First-principles data

When CaVO4H [P1, triclinic] is calculated with DFT-r2SCAN, the mean atomic volume is 12.1 A^3/atom. When PbAu2U [I4/mmm, tetragonal] is calculated with DFT-r2SCAN, the mean atomic volume is 23.2 A^3/atom. We ran DFT-r2SCAN on GaCu2 [P-62m, hexagonal] and found that its mean atomic volume is 12.6 A^3/atom. When Zr2C [P-3m1] is calculated with DFT-r2SCAN, the mean atomic volume is 17.5 A^3/atom. We ran r2SCAN+rVV10 on SnThBr6 [P-31c, trigonal] and found that its mean atomic volume is 35.1 A^3/atom. We ran DFT-r2SCAN on AlPtSi [F-43m, cubic] and found that its mean atomic volume is 16.2 A^3/atom. When Zr2ReTc [Fm-3m] is calculated with r2SCAN+rVV10, the mean atomic volume is 17.6 A^3/atom. We ran r2SCAN+rVV10 on RhNiY2I [P-6m2, hexagonal] and found that its mean atomic volume is 23.8 A^3/atom. When Rb2MoO4 [Pnma] is calculated with DFT-r2SCAN, the mean atomic volume is 20.4 A^3/atom. In experiments on Rb2MoO4 (C2/m), the volume is 20.24 Å³/atom (diffraction). We ran DFT-r2SCAN on CoFeAs2 [Pmn21, orthorhombic] and found that its mean atomic volume is 13.4 A^3/atom. We ran DFT-r2SCAN on ThP [Fm-3m] and found that its mean atomic volume is 25.3 A^3/atom. In the lab, ThP (Fm-3m) shows a volume of 24.62 Å³/atom (diffraction). When Ga4CdTe8 [P-42m, tetragonal] is calculated with DFT-r2SCAN, the mean atomic volume is 33.9 A^3/atom. When MoNbO5Cl [P21/m, monoclinic] is calculated with r2SCAN+rVV10, the mean atomic volume is 14.5 A^3/atom. We ran DFT-r2SCAN on PtCdSi [F-43m] and found that its mean atomic volume is 18.8 A^3/atom. When CaSn2N2 [P-3m1] is calculated with r2SCAN+rVV10, the mean atomic volume is 17.7 A^3/atom. We ran r2SCAN+rVV10 on Zn3MgTe4 [Pnma, orthorhombic] and found that its mean atomic volume is 29.8 A^3/atom. We ran DFT-PBE on PtPdCa2 [Fm-3m, cubic] and found that its mean atomic volume is 21.6 A^3/atom. We ran DFT-r2SCAN on PtLaCa2Ge2 [Pnma, orthorhombic] and found that its mean atomic volume is 25.9 A^3/atom. We ran DFT-PBEsol on Rb3WO4F [I4/mcm] and found that its mean atomic volume is 19.9 A^3/atom. We ran DFT-r2SCAN on Al2Cu8La2H [P2, monoclinic] (non-spin-polarized) and found that its mean atomic volume is 15.2 A^3/atom. We ran DFT-r2SCAN on Co2TbAs2 [I4/mmm, tetragonal] and found that its mean atomic volume is 15.7 A^3/atom. When OsMg2H6 [P-3m1, trigonal] is calculated with DFT-r2SCAN, the mean atomic volume is 10.6 A^3/atom. We ran r2SCAN+rVV10 on tetrabromostannane [P21/c, monoclinic] and found that its mean atomic volume is 35.5 A^3/atom. As measured, it has a volume of 38.96 Å³/atom (diffraction). When LuLaO2Br2 [Pmma, orthorhombic] is calculated with DFT-r2SCAN, the mean atomic volume is 21.9 A^3/atom. We ran DFT-r2SCAN on Al2Ga4La3Sr [Amm2, orthorhombic] and found that its mean atomic volume is 26.7 A^3/atom. We ran DFT-r2SCAN on AlGaPd2 [R-3, rhombohedral] and found that its mean atomic volume is 14.5 A^3/atom. When NaBH3 [P63mc] is calculated with DFT-r2SCAN, the mean atomic volume is 9.9 A^3/atom. We ran r2SCAN+rVV10 on Ga4Cr [Im-3m, cubic] and found that its mean atomic volume is 17.4 A^3/atom. When PdBaP [P63/mmc, hexagonal] is calculated with DFT-r2SCAN, the mean atomic volume is 24.4 A^3/atom. When HfSn2S6 [P-31m] is calculated with r2SCAN+rVV10, the mean atomic volume is 23.2 A^3/atom. When alpha-CdSO4 [Pmn21] is calculated with r2SCAN+rVV10, the mean atomic volume is 12.0 A^3/atom. In the lab, it shows a volume of 12.12 Å³/atom (diffraction). When t-barium tin tetrafluoride is calculated with r2SCAN+rVV10, the mean atomic volume is 16.7 A^3/atom.